DFT results

LiTlSnSb₂ in P4̄m2 was studied in MACE-MPA-0 (machine-learned potential), where its lowest optical phonon at the zone centre (negative if imaginary) equals 33.31 cm⁻¹.
A nanosheet of Ti₄SSe₇ (in the unit cell of Sn₄SSe₇) was studied in PBE, where its ionization energy equals 5.78 eV.
A nanosheet of Bi₂BrICl₄ was studied in RPBE, where its hole mass (harmonic mean over directions) equals 2.891 m_e.
NaCl-type lanthanum monosulphide was studied in MS2 (remark: without LO-TO splitting), where its highest zone-center phonon equals 263 cm⁻¹.
Fe₄Ni in Fmmm (biaxial ε_∥ = -2%, (001) plane) was studied in PET-OMat-S (machine-learned potential), where its energy relative to the unstrained cell equals 8.816 meV/atom and its mean in-plane stress, positive in tension equals -6.448 GPa.
In the lab, SiC (R3m) shows a volume of 10.35 Å³/atom (diffraction). Within PET-OMat-S (machine-learned potential), carborundum (SiC) in Pmma is found to have a volume of 10.8 Å³ per atom.
Within PBE, YCoGa₅ in P4/mmm (pressure: 1.5 GPa) (remark: without LO-TO splitting) is found to have a highest zone-center phonon of 253 cm⁻¹.
Within WC, Na2MnCl4 in Pbam (+3% uniaxial strain along [001]) is found to have a magnetic moment of 0.71 μB per atom.
Within PBEsol, YScGaN₃ in P3m1 ((0001) biaxial strain, ε_∥ = -3.6%, ε_⊥ = 0) is found to have a lowest optical phonon at the zone centre (negative if imaginary) of 117.0 cm⁻¹, a mean electronic relative permittivity of 10.09 and a long-wavelength refractive index (mean over directions) of 3.177.
Within PET-OMAD-S (machine-learned potential), titanium monosilicide (TiSi) in Cmmm ((001) biaxial strain, ε_∥ = -4.5%, ε_⊥ = 0) is found to have an energy relative to the unstrained cell of 62.05 meV/atom and a mean in-plane stress, positive in tension of -17.28 GPa.
B33 ZrNi (biaxial ε_∥ = -2.4%, (001) plane) was studied in r2SCAN, where its longest distance from Ni to its first shell of neighbours equals 2.714 Å and its strain normal to the (001) plane equals 2.859 %.
SrHg in Pm-3m (on the lattice of CaHg) was studied in PBE+D3, where its elastic constant C44 equals 39.25 GPa, its Poisson's ratio (Hill average) equals 0.310, its longitudinal speed of sound in a polycrystal equals 3.395 km/s, its transverse speed of sound in a polycrystal equals 1.781 km/s and its elastic Debye temperature equals 199.4 K.
Within PBE+U, Y₂CrNiO₆ in P2₁/c is found to have a formation energy of -2.87 eV per atom.
Within PBE, Ti₂SiGe in Pmmm is found to have a density of states within about 0.2 eV of the Fermi level of 0.606 states/eV per atom and a mean Fermi velocity of 3.562 10⁵ m/s.
Within LDA, Janus SnSSe in P3m1 is found to have a volume of 23.2 Å³ per atom.
antiperovskite La₃AlC (biaxial ε_∥ = -3%, (001) plane) was studied in PBEsol+SOC, where its calculated band gap equals 0.00 eV.
Within r2SCAN, Hf₆TaNbC₈ in C2/m (biaxial ε_∥ = -1.5%, (001) plane) is found to have a lattice constant a of 20.98 Å, a lattice constant b of 3.196 Å, a lattice constant c of 5.661 Å, a density of 12.65 g/cm³, a mean distance to the nearest neighbour of 2.262 Å and a shortest distance from Hf to its first shell of neighbours of 2.272 Å.
Pt₂PbSi in Pmc2₁ was studied in LDA (remark: doubtful: it includes the strain energy of another functional's geometry), where its formation energy equals -0.33 eV per atom.
Mo2V2S7Te in P3m1 was studied in PBE+D3(BJ), where its lattice constant a equals 3.191 Å, its lattice constant c equals 23.93 Å, its density equals 5.081 g/cm³ and its mean distance to the nearest neighbour equals 2.402 Å.
A sheet of YInTe2Cl2 (+4.8% biaxial strain in its plane) was studied in PBE, where its electron effective mass equals 0.58 electron masses.
Within PBE+D3(BJ), Hf3SnS8 in P2/m (remark: doubtful: the gap is so narrow that the bands may be crossed or inverted) is found to have a calculated band gap of 0.03 eV.
Within PBE+D3(BJ), Ga4TeSe2S in P3m1 (-1.5% biaxial strain in the (0001) plane) is found to have a volume of 24.6 Å³ per atom.
Within LAK, wurtzite SiGe in P6₃mc (biaxial ε_∥ = +1.2%, (112̄0) plane) is found to have an energy relative to the unstrained cell of 3.653 meV/atom and a mean in-plane stress, positive in tension of 2.204 GPa.
Within PBEsol, Fe2CoMn in R3m (-1.5% biaxial strain in the (0001) plane) is found to have a magnetic moment of 0.82 μB per atom.